DFT results

* KLaTi2O6 [Fm-3m]: PW91 (remark: doubtful) directionally averaged hole effective mass (harmonic mean) 1.320 mₑ
* trigonal Te [P3121], (10-11) surface, 17.9 Å film: DFT-PBEsol calculated band gap Eg 0.00 eV [expt.: bulk Te (hexagonal, P3121): band gap 0.33 eV]
* rhombohedral indium(III) oxide(0001), 4.9 Å thin film: PBE0@PBE IP 7.18 eV [expt.: In2O3 (Ia-3): ionisation energy 8.15 eV]
* WMoS2Se2 [P3m1], Sc substituting for Mo, 1 in 4: PBE+D3(BJ) (remark: doubtful: the moment doesn't fit the electron count, so bands are partly filled on this k-mesh) calculated occupied-unoccupied gap 0.000 eV
* Be4Se3S [P-43m]: PET-OMAD-S (machine-learned potential) formation energy -0.88 eV/atom
* HgCdSe2 [P3m1], Zn_Cd (site 2 of 2), site fraction 1/8: DFT-HSE06 calculated maximum gap around the Fermi energy 0.604 eV, calculated occupied-unoccupied gap 0.604 eV
* ZnSiN2 (zinc silicon nitride) [R-3m], (11-20) surface plane, 5.7 Å thin film: revPBE+D3(BJ) (remark: doubtful: it includes the strain energy of another functional's geometry) surface energy per unit area 2.68 J/m2
* TaNO(110) [C2/m], 11.1 Å thin film: DFT (LDA) IP 6.62 eV
* H4MgZnO4 [C2/m], Cu_Mg, site fraction 1/4: DFT (LDA) calculated maximum gap around the Fermi energy 1.291 eV, calculated occupied-unoccupied gap 0.602 eV
* CoWSi4 [P4/mmm], neutral Co_i, 24-atom host supercell, chemical potentials taken from the elemental phases: MACE-MPA-0 (machine-learned potential) defect formation energy -0.31 eV
* Pt2Zr2Si3Ge [Pmm2]: MACE-MPA-0 (machine-learned potential) (remark: doubtful: the cell and its end members may not have kept one structure) ZrPtSi2–ZrPtGe2 mixing energy (Pmma endmembers as reference) 11.57 meV/atom
* GaInS3(010) [Cm], 5.8 Å thin film: DFT-PBE mean nearest-neighbour distance 2.295 Å, slab thickness between the outermost nuclei 6.442 Å, shortest interatomic distance d_min 2.207 Å
* ZnMgO2(110) [P4/mmm], 4.3 Å thin film: DFT-PBE mean nearest-neighbour distance 2.128 Å, slab thickness between the outermost nuclei 2.280 Å, shortest interatomic distance d_min 2.110 Å
* Zn8Cd2Te3S3Se4 [Pm]: DFT (LDA) V/N 23.3 Å^3/atom
* Pt2Mo-type VNi2 [Immm], (001) surface, 18.8 Å film: DFT-PBEsol D(E) averaged from about 0.2 eV below to about 0.2 eV above EF 1.049 states/eV per atom
* W2NbC2N [P3m1], neutral N_i, 24-atom host supercell, chemical potentials taken from the elemental phases: SevenNet-l3i5 (machine-learned potential) defect formation energy 2.17 eV
* chalcopyrite ZnSnAs2 [I-42d]: DFT-r2SCAN V/N 25.3 Å^3/atom [expt.: volume 25.04 Å³/atom (diffraction)]
* P-gold monobromide, 2D sheet, 3-layer: PBE+D3(BJ) (remark: doubtful) directionally averaged hole effective mass (harmonic mean) 0.509 mₑ
* Al2In3AsSb4 [R3m]: PET-OMat-S (machine-learned potential) formation energy -0.12 eV/atom
* LaRbS2 [R-3m], neutral La_Rb, -2% biaxial strain in the (0001) plane, 28-atom supercell: DFT-PBEsol (remark: doubtful) M_tot per cell 0.075 Bohr magnetons
* InSb3Se3TeS2, 2D sheet: LAK (remark: doubtful) electron affinity 4.41 eV
* K3AuGe4 [Pmmn], (100) surface, 13.1 Å film: DFT-PBEsol surface energy per unit area 0.33 J/m2
* chalcopyrite zinc tin phosphide(110) [I-42d], 4.0 Å thin film: DFT-PBEsol electron affinity 4.28 eV [expt.: ZnSnP2 (chalcopyrite, I-42d): electron affinity 4.25 eV]
* NbZr2CN2(010) [Imm2], 9.0 Å thin film: DFT (LDA) (remark: doubtful) D(E) averaged from about 0.2 eV below to about 0.2 eV above EF 0.380 states/eV per atom